{"formula": "rock-salt PbSe", "sg": "Fm-3m", "case": "on the r2SCAN+rVV10 structure", "lab value": "band gap 0.28 eV (direct)", "xc": "DD-r²SCANH", "remark": "without spin–orbit coupling, which may invert its bands", "computed Eg [eV]": 0.80}
{"formula": "Ba2YInSe5", "sg": "Cmc21", "lab value": "a = 4.252, b = 18.74, c = 13.271 Å (153 K, diffraction, on the paper's own axes)", "xc": "r2SCAN meta-GGA", "lattice parameter a [Å]": 4.288, "unit cell dimension b [Å]": 18.995, "cell length c [Å]": 13.450}
{"formula": "c-boron nitride", "lab value": "C44 480 GPa (cubic)", "xc": "r2SCAN meta-GGA", "elastic constant C33 [GPa]": 822, "elastic constant C44 [GPa]": 464, "elastic constant C66 [GPa]": 464}
{"formula": "aluminum oxychloride", "sg": "Pmmn", "case": "geometry: r2SCAN-rVV10", "xc": "RPA", "binding energy per atom relative to free atoms [eV atom⁻¹]": 4.99}
{"formula": "AlB2-type MgB2", "sg": "P6/mmm", "xc": "RPBE", "remark": "without LO-TO splitting", "highest-frequency Γ mode without LO–TO splitting [cm^-1]": 677}
{"formula": "Fe2P-type dinickel phosphide", "lab value": "volume 11.17 Å³/atom (diffraction)", "xc": "PBE0", "average volume per atom [Å^3/atom]": 10.7}
{"formula": "Cu₄KAsS₄", "sg": "P2₁", "lab value": "volume 19.65 Å³/atom (293 K, diffraction)", "xc": "BLYP", "remark": "it relaxed far from the starting structure", "average volume per atom [Å^3/atom]": 23.0}
{"formula": "tungsten", "lab value": "volume 15.85 Å³/atom (298 K, diffraction)", "xc": "B3LYP", "average volume per atom [Å^3/atom]": 16.3}
{"formula": "rock-salt lithium chloride", "lab value": "formation enthalpy -98.7 kcal/mol (298 K)", "xc": "MACE-MPA-0 (a learned potential that was trained on PBE), at its own relaxed structure and not DFT's", "formation enthalpy [eV atom⁻¹]": -1.81}
{"formula": "B2 zirconium cobalt", "sg": "Pm3̄m", "lab value": "formation enthalpy -71.6 kJ/mol (298 K, direct synthesis calorimetry)", "xc": "HSE06+D3", "formation enthalpy [eV atom⁻¹]": -0.45}
{"formula": "orthorhombic holmium cobaltite", "xc": "r²SCAN+D3", "remark": "4f levels left out", "computed Eg [eV]": 1.06}
{"formula": "Nb₅Ge₃", "sg": "I4/mcm", "xc": "r²SCAN0", "average volume per atom [Å^3/atom]": 16.4}
{"formula": "NiYSb", "sg": "F4̄3m", "case": "using the r²SCAN-relaxed structure", "xc": "DD-r²SCANH", "remark": "without spin–orbit coupling, which may invert its bands", "computed Eg [eV]": 0.57}
{"formula": "Au₂Ho", "sg": "I4/mmm", "xc": "AM05", "formation enthalpy [eV atom⁻¹]": -0.87}
{"formula": "Be3Al2Si6O18", "sg": "P6/mcc", "lab value": "volume 11.63 Å³/atom (diffraction)", "xc": "B3LYP", "average volume per atom [Å^3/atom]": 11.8}
{"formula": "Mg2Pb", "sg": "Fm-3m", "case": "on the r2SCAN structure", "lab value": "bulk modulus 38.6 GPa", "xc": "RPA", "bulk modulus [GPa]": 44}
{"formula": "CdMoTeO6", "sg": "P-421m", "lab value": "volume 14.05 Å³/atom (diffraction)", "xc": "vdW-DF-cx", "average volume per atom [Å^3/atom]": 13.9}
{"formula": "szomolnokite (FeSO₄·H₂O)", "sg": "C2/c", "xc": "r²SCAN+rVV10", "orientation-averaged shear modulus G [GPa]": 25.6, "isotropic Young's modulus [GPa]": 66.8, "Poisson's ratio (polycrystalline average)": 0.304, "elastic constant C11 [GPa]": 135, "elastic constant C12 [GPa]": 62.9, "elastic constant C13 [GPa]": 39.0}
{"formula": "monazite-type strontium selenate", "lab value": "volume 14.52 Å³/atom (diffraction)", "xc": "optB88-vdW", "average volume per atom [Å^3/atom]": 14.7}
{"formula": "kamiokite (Mo₃Fe₂O₈)", "lab value": "optical gap 1.0 eV (taken as a direct gap, at room temperature, from a Tauc plot of absorption, on a single crystal)", "xc": "HSE06 hybrid DFT", "computed Eg [eV]": 2.04}
{"formula": "calcium fluoride phosphate", "sg": "P6₃/m", "xc": "HSEsol", "computed Eg [eV]": 7.49}
{"formula": "CeSi", "sg": "Pnma", "xc": "vdW-DF-cx", "spin moment per Ce atom [μ_B]": 0.59}
{"formula": "Heusler Rh2MnSn", "sg": "Fm-3m", "xc": "r²SCAN+D4", "formation enthalpy [eV atom⁻¹]": -0.61}
{"formula": "rock-salt uranium monoxide", "xc": "optB86b-vdW", "formation enthalpy [eV atom⁻¹]": -2.41}